According to rigid-ion Morse (force field), Al2O3 [Pna21] (+1.2% biaxial strain in the (010) plane) has a volume of 9 Å3/atom. Measurements on unstrained Al2O3 (Pna21) find a volume of 9.03 Å³/atom (diffraction).